Formula & Symmetry & Case & experiment & Method & Remark & Result \\
\hline
Li₂BaSi & Pmmn, #59 & - & - & GGA-PBE & - & average DOS within approximately ±0.2 eV of the Fermi level 0.118 states/eV per atom \\
Mg₂Zn & - & (001) film, ~10 Å slab cut parallel to {0001} of the hexagonal parent structure, with Ag occupying the outermost Mg sites & - & GGA-PBE & - & nearest-neighbor distance averaged over all atoms 2.833 Å; distance between the outermost atomic planes 7.141 Å; nearest-neighbor distance between a substituted site and the rest of the film 2.806 Å \\
ordered Sc₀.₂₅Al₀.₇₅N & Pm3̄m, #221 & neutral N monovacancy (V_N) (next to 6 Al), 32 atoms per supercell, pure elements as reference & - & r2SCAN+D3(BJ)-ATM & - & E_form 6.30 eV \\
alpha-quartz GeO2 & P3121 & (0001) surface, 9.6 Å film & - & PBE+D3(BJ) & - & CBM depth below vacuum 4.98 eV \\
Al₆P₃Sb₂As & C2, #5 & (1 0 0) surface, t_film = 18.4 Å & - & HSE06@PBE & - & calculated direct gap Eg,dir 1.365 eV \\
Pd₂PtAu₂Ag & Amm2, #38 & - & - & PET-OMat-S (machine-learned potential) & - & average volume per atom 16.6 Å3/atom \\
hcp Ag & P63/mmc & (0001) surface, 14.4 Å film & - & GGA-PBE & - & nearest-neighbor distance averaged over all atoms 2.923 Å; film thickness (nucleus to nucleus) 11.90 Å; closest atom–atom distance 2.922 Å \\
ZrPt2Se3Te3 & Cm & In substituting for Pt (6-fold site), 16.7% In & - & rev-vdW-DF2 & - & average DOS within approximately ±0.4 eV of the Fermi level 0.321 states/eV per atom \\
2H-WTe₂ & P6₃/mmc, #194 & sheet, 3L & - & GGA-PBE & - & CBM depth below vacuum 3.67 eV \\
Mg₁₄AgSb & P6̄m2, #187 & neutral Mg interstitial (Mgᵢ), 32 atoms per supercell, pure elements as reference & - & r²SCAN & - & E_form 1.36 eV \\
ZrTa5C6 & P-3m1 & neutral Ta vacancy (site 1 of 3), 36-atom cell, from the pure elements & - & GGA-PBE & - & E_form 4.00 eV \\
NaLi₂C₃ & Imm2, #44 & - & - & GGA-PBEsol & - & average volume per atom 14.3 Å3/atom \\
WMoSe4 & P-3m1 & neutral Se-on-Mo antisite, 36-atom cell, from the pure elements & - & PBE+D3(BJ) & - & E_form 4.89 eV \\
In₂AlP₃ & Imm2, #44 & (0 1 0) surface, t_film = 12.2 Å & - & HSE06@PBE & - & CBM depth below vacuum 3.77 eV \\
A-type Sc₂O₃ & - & - & Sc2O3 (Ia-3): band gap 6.3 eV & HSE & - & calculated band-gap energy 5.22 eV \\
ordered In₀.₅Ga₀.₂₅Al₀.₂₅N & I4̄2m, #121 & neutral N monovacancy (V_N), 32-atom simulation cell & - & GGA-PBE & - & mean radial shift ⟨Δr⟩ of the defect's first neighbours (negative if inward) -0.005 Å; largest atomic shift in the host crystal 0.183 Å \\
ScTiH₄ & R3̄m, #166 & - & - & DFT-LDA & - & average DOS within approximately ±0.4 eV of the Fermi level 0.336 states/eV per atom \\
tetragonal BaO₂ & - & Sr replacing Ba (Sr_Ba), 1-in-8 replacement & - & PBE+D3(BJ) & - & calculated width of the largest electronic gap close to EF 2.346 eV; calculated highest occupied to lowest unoccupied eigenvalue gap 2.346 eV \\
MgCu2-type SrAl2 & Fd-3m & - & - & LAK & - & average DOS within approximately ±0.4 eV of the Fermi level 0.462 states/eV per atom \\
W₂S₃O₃ & Fmmm, #69 & - & - & PET-MAD-S 1.6 (machine-learned potential) & - & average volume per atom 18.8 Å3/atom \\
zinc-blende BP & - & (1 1 0) surface, t_film = 11.2 Å & - & r²SCAN & - & ionization energy 5.74 eV \\
Li2FeTe2 & P-4m2 & - & - & revTPSS & not the ground state; doubtful & average DOS within approximately ±0.4 eV of the Fermi level 0.575 states/eV per atom; spin polarisation in the vicinity of the Fermi level -84.63 % \\
trigonal Te & P3221 & neutral Te vacancy, 27-atom cell, from the pure elements & Te (P3121): vacancy formation energy 0.8 eV (single crystal, approximate, from quenched-in acceptor concentration attributed to vacancies, quenching) & DFT-LDA & doubtful & E_form 0.73 eV \\
IrSi & P2₁3, #198 & (0 0 1) surface, t_film = 9.5 Å & IrSi (Pnma): work function 5.08 eV (photoemission in UHV) & GGA-PBEsol & - & WF 4.77 eV \\
NaSrP & P6̄2m, #189 & (101̄0) surface, t_film = 6.7 Å & - & GGA-PBEsol & - & ionization energy 2.84 eV \\
ordered HfSnS₂.₅SeTe₀.₅ & P1, #1 & - & - & r²SCAN & - & calculated band-gap energy 0.00 eV \\
m-HfO₂ & - & - & band gap 5.7 eV (monoclinic) & r²SCAN & - & calculated width of the largest electronic gap close to EF 4.529 eV; calculated highest occupied to lowest unoccupied eigenvalue gap 4.529 eV \\
Ga₂NAs & R3m, #160 & neutral interstitial H atom (Hᵢ), 28 atoms per supercell, pure elements as reference & - & r²SCAN & doubtful: it includes the strain energy of another functional's geometry & E_form -0.23 eV \\
ZnO & F4̄3m, #216 & (1 1 0) surface, t_film = 8.0 Å & - & SevenNet-l3i5 (machine-learned potential) & - & surface energy γ 0.89 J/m² \\
ordered BiSbSe₀.₇₅S₀.₂₅Te₂ & - & sheet & - & GGA-PBEsol & - & E_form -0.17 eV atom⁻¹ \\
GaLuO₃ & Cm, #8 & - & - & r²SCAN & doubtful: it includes the strain energy of another functional's geometry & E_form -2.81 eV atom⁻¹ \\
α-Ge₃N₄ & - & neutral N monovacancy (V_N) (site 2 of 4), 28-atom supercell, Ge-rich conditions & - & r2SCAN+rVV10 & doubtful: it includes the strain energy of another functional's geometry & E_form 2.97 eV \\